DFT results

At the SevenNet-l3i5 (machine-learned potential) level, ZnBiS2Cl (#12) (remark: without LO-TO splitting) shows a highest zone-center phonon frequency of 303 cm-1. At the rev-vdW-DF2 level, Hf2WPd (#123) (remark: without LO-TO splitting) shows a highest zone-center phonon frequency of 170 cm-1. At the HSE06 level, MoNi (#123) (remark: without LO-TO splitting) shows a highest zone-center phonon frequency of 239 cm-1. According to PBEsol, YFe2GeSi (#107) (+1.5% biaxial strain parallel to (001)) (remark: without LO-TO splitting) has a highest zone-center phonon frequency of 425 cm-1. At the HSEsol level, Hg2GeTe4 (#82) (remark: without LO-TO splitting) shows a highest zone-center phonon frequency of 244 cm-1. Experiment gives unstrained BeO (bromellite, P63mc) a highest zone-centre phonon of 1097 cm⁻¹ (Raman). According to PBEsol, wurtzite BeO (P63mc) (+1% biaxial strain in the (10-10) plane) (remark: without LO-TO splitting) has a highest zone-center phonon frequency of 862 cm-1. According to PBEsol, WRuIr2 (#119) (remark: without LO-TO splitting) has a highest zone-center phonon frequency of 184 cm-1. According to PET-OMat-S (machine-learned potential), RuRhCdSn (F-43m) (remark: without LO-TO splitting) has a highest zone-center phonon frequency of 184 cm-1. According to r2SCAN, Au2AgZn (#123) (remark: without LO-TO splitting) has a highest zone-center phonon frequency of 168 cm-1. At the rev-vdW-DF2 level, SiSSe (#65) (at a pressure of 8 GPa) (remark: without LO-TO splitting) shows a highest zone-center phonon frequency of 593 cm-1. In the lab, unstrained CaMgC2O6 (R-3) shows a highest zone-centre phonon of 1441 cm⁻¹ (295 K, Raman). According to PBEsol, dolomite CaMgC2O6 (#148) (uniaxial strain ε = +1.5% along [0001]) (remark: without LO-TO splitting) has a highest zone-center phonon frequency of 1439 cm-1. At the PBE0 level, Ba2CdTe2F2 (#115) (in the Ba2ZnTe2F2 lattice) (remark: without LO-TO splitting) shows a highest zone-center phonon frequency of 267 cm-1. At the PET-MAD-S 1.6 (machine-learned potential) level, InGaSb2 (#26) (remark: without LO-TO splitting) shows a highest zone-center phonon frequency of 207 cm-1. At the r2SCAN level, stannite Cu2HgGeS4 (I-42m) (+0.5% biaxial strain in the (110) plane) (remark: without LO-TO splitting) shows a highest zone-center phonon frequency of 369 cm-1. At the r2SCAN level, Cs2OsO2F4 (C2/m) (remark: without LO-TO splitting) shows a highest zone-center phonon frequency of 948 cm-1. According to PBEsol, Mg4HgS2Se3 (R3m) (remark: without LO-TO splitting) has a highest zone-center phonon frequency of 377 cm-1. According to PBEsol, MoGeO2 (C2/m) (-3% biaxial strain in the (010) plane) (remark: without LO-TO splitting) has a highest zone-center phonon frequency of 634 cm-1. At the PBEsol level, W2Cr3Mo (#38) (remark: without LO-TO splitting) shows a highest zone-center phonon frequency of 318 cm-1. At the PBEsol level, Ag2HgGeS3Te (#8) (remark: without LO-TO splitting) shows a highest zone-center phonon frequency of 359 cm-1. At the EAM (force field) level, Ta2Au (#129) (remark: doubtful: it relaxed to a cell whose proportions differ from the given one's by over 8%; without LO-TO splitting) shows a highest zone-center phonon frequency of 140 cm-1. According to PBEsol, Mg3Cd3Se2Te4 (#156) (+1% biaxial strain parallel to (0001)) (remark: without LO-TO splitting) has a highest zone-center phonon frequency of 294 cm-1. At the GFN1-xTB (tight binding) level, SiGe3 (#160) ((0001)-plane biaxial strain: +3%, cell clamped out of plane) (remark: without LO-TO splitting) shows a highest zone-center phonon frequency of 293 cm-1. At the PET-OMat-S (machine-learned potential) level, Sn2GeSi5 (#156) (-0.8% biaxial strain parallel to (0001)) (remark: without LO-TO splitting) shows a highest zone-center phonon frequency of 444 cm-1. According to HSE06, KIrSe2 (#160) (remark: without LO-TO splitting) has a highest zone-center phonon frequency of 227 cm-1.